First-principles data

According to DFT-PBEsol, WP in No. 187 (ε_biax = +1.5% in the (0001) plane) has a wavenumber of the lowest-lying optical phonon at the Brillouin zone centre (negative if imaginary) of 388.9 1/cm. According to PET-MAD-S 1.6 (machine-learned potential), Zr6Co7Al16 in Fm-3m (+0.5% uniaxial strain along [001]) has an energy relative to the unstrained structure of 0.181 meV/atom and a uniaxial stress (+ tensile, − compressive) of 0.755 GPa. According to DFT-PBE, TaNb5C6 in P-6 (-1% biaxial strain in the (0001) plane) has a density of electronic states g(E) within roughly 0.4 eV on either side of the Fermi level of 0.527 states/eV per atom. At the DFT-PBEsol level, ScSn2 in No. 227 shows a wavenumber of the lowest-lying optical phonon at the Brillouin zone centre (negative if imaginary) of -66.08 1/cm. At the WC level, ordered AlP0.75As0.25 in No. 160 (ε_[11-20] = +1%, uniaxial) shows a directionally averaged hole effective mass (harmonic mean) of 0.367 m_e. According to DFT (LDA), ZrTiO4 in P-4m2 (remark: doubtful: it includes the strain energy of another functional's geometry) has an E_f of -3.50 eV/atom. In experiments on ZrTiO4 (alloy, Pbcn), the formation enthalpy is -2024 kJ/mol (298.15 K, oxide-melt solution calorimetry). According to DFT (LDA), Sr2ScNbO6 in No. 38 has a computed lowest direct band-gap energy E_dir of 1.441 eV. At the MACE-MPA-0 (machine-learned potential) level, TaNb2VC3 in No. 160 shows a wavenumber of the lowest-lying optical phonon at the Brillouin zone centre (negative if imaginary) of 78.00 1/cm. At the r2SCAN+rVV10 level, PbCdSe2 in No. 187 shows an average volume per atom of 34.5 Å³/atom. According to PET-OMat-S (machine-learned potential), ordered GeTe0.5S0.5 in No. 123 has an average volume per atom of 24.0 Å³/atom. At the DFT-PBE level, rock-salt ZrN in Fm-3m shows an average volume per atom of 12.1 Å³/atom. Experimentally, it has a volume of 11.99 Å³/atom (diffraction). At the MACE-MPA-0 (machine-learned potential) level, LaSO in Cmce (-1.5% uniaxial strain along [100]) shows an average volume per atom of 19.5 Å³/atom. Measurements on unstrained LaSO (Cmce) find a volume of 19.43 Å³/atom (diffraction). According to DFT-r2SCAN, PtPb in No. 194 (keeping the PtSn lattice) has an average nearest-neighbor distance of 2.748 Å and a mean Pb-site bond distance (CN = 6) of 2.756 Å. According to GFN1-xTB (tight binding), zinc-blende SiGe in F-43m has an average volume per atom of 23.1 Å³/atom. At the PET-MAD-S 1.6 (machine-learned potential) level, a sheet of ZnIn2S4 (-1.2% biaxial strain in its plane) shows a wavenumber of the lowest-lying optical phonon at the Brillouin zone centre (negative if imaginary) of 15.47 1/cm. According to HSE06@PBE, Sn2Pb6Se5Te3 in No. 6 has a computed E_gap of 0.61 eV. At the rSCAN level, In3AlAs4 in Cm shows a computed lowest direct band-gap energy E_dir of 0.649 eV. According to PET-OMAD-S (machine-learned potential), Sc6CdB2Sb in No. 123 has a B0 of 78 GPa. According to DFT-PBE, YNdO3 in P3m1 has a largest local spin magnetic moment μ_spin of 2.799 μB. According to DFT-PBE, NbN in No. 186 has a density of electronic states g(E) within roughly 0.2 eV on either side of the Fermi level of 0.297 states/eV per atom, a mean magnitude of the group velocity on the Fermi surface of 3.189 10⁵ m/s and a total-energy difference E − E_P63/mmc of 359.8 meV/atom. According to DFT-PBEsol, Ge2SiN4 in Cc has a cell length a of 6.755 Å, a b-axis lattice constant of 9.487 Å, a c-axis length of 5.810 Å, a volumetric mass density of 5.022 g/cc, an average nearest-neighbor distance of 1.789 Å and an interaxial angle β in the conventional cell of 125.4 °. At the PBE+D3(BJ) level, In2SSe2 in No. 156 (remark: doubtful: the gap is so narrow that the bands may be crossed or inverted) shows a computed E_gap of 0.04 eV. According to MACE-MPA-0 (machine-learned potential), ordered AlAs0.75P0.25 in No. 215 has an E_f of -0.52 eV/atom. At the rev-vdW-DF2 level, GeZnSSe in No. 187 (1.5 GPa) (remark: doubtful) shows an electron effective mass m* of 0.15 m_e. According to HSEsol, GeScInS4 in No. 160 has a computed E_gap of 0.74 eV. At the DFT-PBEsol level, PdAuBi8 in No. 21 (ε_[010] = -0.75%, uniaxial) shows an average volume per atom of 28.2 Å³/atom. According to DFT-r2SCAN, RbH in No. 225 (keeping the KH lattice) has an ε(0) of 6.0. At the PET-MAD-S 1.6+D3(BJ) (machine-learned potential) level, BiAlSe2Te in No. 160 shows an average volume per atom of 26.8 Å³/atom. According to DFT (LDA), Ag3CuCo2Sn2 in No. 38 has a density of electronic states g(E) within roughly 0.2 eV on either side of the Fermi level of 0.853 states/eV per atom, an electron spin polarization in an energy window around EF of -48.87 % and a largest local spin magnetic moment μ_spin of 0.978 μB. According to DFT-PBE, perovskite KMgH3 (ε_biax = -0.75% in the (001) plane) has an energy relative to the unstrained structure of 0.347 meV/atom and a direction-averaged in-plane stress σip (positive for tension) of -0.572 GPa. At the DFT-PBEsol level, Ga3NO3 in No. 176 (ε_biax = +1.2% in the (10-10) plane) shows a c-axis length of 3.147 Å, a volumetric mass density of 4.869 g/cc, an average nearest-neighbor distance of 1.859 Å, a shortest bond length from Ga to its first coordination sphere of 1.831 Å, a longest Ga–X distance (X = first-shell neighbor) of 1.902 Å and a lattice strain perpendicular to the (10-10) planes of -1.249 %. At the DFT-r2SCAN level, ordered AlAs0.5Sb0.5 in No. 115 (ε_[100] = -3%, uniaxial) shows a directionally averaged hole effective mass (harmonic mean) of 0.226 m_e, an energy relative to the unstrained structure of 7.709 meV/atom and a uniaxial stress (+ tensile, − compressive) of -3.194 GPa.